Task: estimate the PBE result for tetragonal TaWS<sub>8</sub> (space group P422).
Answer: formation energy from the elements -0.37 eV per atom

Q: What does PBE+U give for triclinic Li<sub>5</sub>V<sub>6</sub>O<sub>12</sub> (space group P-1)?
A: The formation energy from the elements is -2.48 eV per atom.

Q: What does SevenNet-0 (machine-learned potential) give for SnGeCO (space group R3m)?
A: The formation energy from the elements is 0.01 eV per atom.

Task: estimate the LDA result for PtMoSe3Te (space group P3m1) (remark: doubtful: it includes the strain energy of another functional's geometry).
Answer: formation energy from the elements -0.20 eV per atom

Task: estimate the PET-OMat-S (machine-learned potential) result for rock salt germanium carbide (space group Fm-3m).
Answer: formation energy from the elements 1.20 eV per atom

Task: estimate the PBEsol result for Rb2PbCl6 (space group Fm-3m).
Answer: formation energy from the elements -1.35 eV per atom
In experiments on Rb2PbCl6 (Fm-3m), the formation enthalpy is -1293 kJ/mol (single crystal, 298 K).

Q: What does rSCAN give for trigonal Sn<sub>2</sub>HgSeTe<sub>2</sub> (space group P3m1) (remark: doubtful: it includes the strain energy of another functional's geometry)?
A: The formation energy from the elements is -0.21 eV per atom.

Q: What does PBE give for orthorhombic Zn<sub>3</sub>Se<sub>2</sub>S (space group Imm2)?
A: The formation energy from the elements is -0.73 eV per atom.

Task: estimate the PET-MAD-S 1.6 (machine-learned potential) result for orthorhombic ordered Sn<sub>0.125</sub>Ge<sub>0.875</sub> (space group Pmm2).
Answer: formation energy from the elements 0.02 eV per atom

Task: estimate the LDA result for hexagonal lutetium gallium scandium selenide (Lu₂GaScSe₆) (space group P6̄m2).
Answer: formation energy from the elements -1.28 eV per atom

Task: estimate the PBE result for orthorhombic HoTb<sub>2</sub>FeSn<sub>2</sub> (space group Pnma).
Answer: formation energy from the elements -0.49 eV per atom

Q: What does MACE-MPA-0+D3(BJ) (machine-learned potential) give for tetragonal ordered Ga<sub>0.8</sub>Al<sub>0.2</sub>P (space group I-4m2)?
A: The formation energy from the elements is -0.45 eV per atom.

Q: What does WC give for tetragonal Cu<sub>3</sub>Co<sub>2</sub>Ni (space group P4/mmm) (remark: doubtful: it includes the strain energy of another functional's geometry)?
A: The formation energy from the elements is 0.16 eV per atom.

Q: What does optB88-vdW give for monoclinic Ge<sub>2</sub>Bi<sub>2</sub>Te<sub>5</sub> (space group Cm)?
A: The formation energy from the elements is -0.13 eV per atom.
As measured, Ge2Bi2Te5 (P-3m1) has a formation enthalpy of -210 kJ/mol (powder, 298 K, EMF of concentration cells).

Task: estimate the MACE-MPA-0 (machine-learned potential) result for monoclinic ScBN<sub>2</sub> (space group Cm) (remark: doubtful: it includes the strain energy of another functional's geometry).
Answer: formation energy from the elements -0.73 eV per atom

Task: estimate the PET-OMat-S (machine-learned potential) result for trigonal Au<sub>5</sub>Cu<sub>3</sub>Sn<sub>8</sub> (space group P-3m1).
Answer: formation energy from the elements -0.15 eV per atom

Task: estimate the PBEsol result for hexagonal LuLaRu<sub>6</sub>Si<sub>4</sub> (space group P6/mmm).
Answer: formation energy from the elements -0.62 eV per atom

Task: estimate the PBEsol result for hexagonal cobalt monoarsenide (space group P6<sub>3</sub>mc).
Answer: formation energy from the elements 0.02 eV per atom
When CoAs (Pnma) is measured, the formation enthalpy is -40.6 kJ/mol (298.15 K).

Q: What does PBEsol give for orthorhombic copper cobalt tin sulphide (space group Fmm2)?
A: The formation energy from the elements is -0.35 eV per atom.

Task: estimate the PBE+D3(BJ) result for trigonal SbTaC<sub>2</sub> (space group P3m1).
Answer: formation energy from the elements 0.61 eV per atom

Task: estimate the r2SCAN result for tetragonal ordered Sc<sub>0.5</sub>Al<sub>0.5</sub>N (space group P4/mmm).
Answer: formation energy from the elements -1.65 eV per atom

Q: What does PBE give for GeScGaTe4 (space group I-4m2)?
A: The formation energy from the elements is -0.42 eV per atom.

Q: What does PBE give for hexagonal NiAg (space group P-6m2)?
A: The formation energy from the elements is 0.28 eV per atom.

Q: What does r2SCAN give for monoclinic Sr<sub>5</sub>Mo<sub>5</sub>Si<sub>6</sub> (space group Cm) (remark: doubtful: it includes the strain energy of another functional's geometry)?
A: The formation energy from the elements is 0.05 eV per atom.

Q: What does PBE+U give for orthorhombic K<sub>2</sub>Co<sub>2</sub>Ge<sub>2</sub>O<sub>7</sub> (space group Ama2)?
A: The formation energy from the elements is -1.90 eV per atom.

Task: estimate the MACE-MPA-0 (machine-learned potential) result for orthorhombic Pb<sub>3</sub>ZrTi<sub>2</sub>O<sub>9</sub> (space group Pmm2) (remark: doubtful: it relaxed to a cell whose proportions differ from the given one's by over 8%).
Answer: formation energy from the elements -2.51 eV per atom

Q: What does PBEsol give for orthorhombic Pb<sub>2</sub>ZrNbO<sub>6</sub> (space group Pmm2)?
A: The formation energy from the elements is -2.31 eV per atom.

Task: estimate the rev-vdW-DF2 result for Ta2Mo2GeSi7 (space group P4mm).
Answer: formation energy from the elements -0.32 eV per atom

Q: What does revPBE give for double perovskite Ba<sub>2</sub>ScNbO<sub>6</sub> (space group Fm-3m) (remark: doubtful: it includes the strain energy of another functional's geometry)?
A: The formation energy from the elements is -2.94 eV per atom.

Task: estimate the rSCAN result for rhombohedral KBe<sub>2</sub>BO<sub>3</sub>F<sub>2</sub> (space group R-3c) (remark: doubtful: it includes the strain energy of another functional's geometry).
Answer: formation energy from the elements -3.09 eV per atom

Q: What does PBEsol give for orthorhombic SrMgHfTiO<sub>6</sub> (space group Pmm2)?
A: The formation energy from the elements is -3.14 eV per atom.

Task: estimate the LDA result for tetragonal RbZrFeAs<sub>2</sub> (space group I-4m2) (FM state) (remark: doubtful: it includes the strain energy of another functional's geometry).
Answer: formation energy from the elements -0.48 eV per atom